Computed values

half-Heusler HfCoSb [F-43m] by PBEsol → isotropic shear modulus 89.8 GPa, isotropic Young's modulus 226 GPa, isotropic Poisson's ratio 0.258, elastic constant C11 300 GPa, elastic constant C12 83.4 GPa, elastic constant C13 83.4 GPa; vs measured: Young's modulus = 192 GPa (half-Heusler, polycrystal, spark plasma sintered, PEM)
stephanite (Ag5SbS4) by revPBE+D3 → volume 19 Å³/atom; vs measured: volume = 21.06 Å³/atom (diffraction)
orthorhombic Al2W3O12 by LDA → bulk modulus 47 GPa
Cr5B3 [I4/mcm] by r2SCAN+D3 → net moment 0.0 μB/atom
cotunnite-type PbBr2 [Pnma] by r2SCAN → energy of formation -1.1 eV/atom; vs measured: formation enthalpy = -278 kJ/mol (orthorhombic)
Ti2AlC MAX phase by B3LYP (remark: without LO-TO splitting) → top optical phonon 634 cm-1
InSb2Se4Br [C2/m], after r2SCAN+rVV10 structural relaxation by G0W0 from r2SCAN → computed band gap 1.7 eV; vs measured: band gap = 1.35 eV (UV-vis diffuse reflectance)
MnGa4 [Im-3m] by B3LYP → energy of formation 0.0 eV/atom
YNiSi3 [Cmmm] by vdW-DF-cx → lattice constant a 3.916 Å, lattice constant b 20.927 Å, lattice constant c 3.927 Å; vs measured: a = 3.93, b = 21.021, c = 3.96 Å (single crystal, single-crystal X-ray diffraction, on the paper's own axes)
MnI2 [P-3m1] by r2SCAN+rVV10 → computed least direct gap 2.54 eV; vs measured: MnI2 (P-3m1): band gap = 4.4 eV (film, 1 layer, scanning tunnelling microscopy and spectroscopy)
GdAgGe [P-62m] by PBEsol (remark: in its own antiferromagnetic order) → net moment 0.0 μB/atom
cubic TlI by PET-MAD, harmonic, on a structure that the potential relaxed and DFT didn't → TO phonon at Γ 25.1 cm⁻¹; vs measured: zone-centre TO phonon = 52 cm⁻¹ (CsCl type)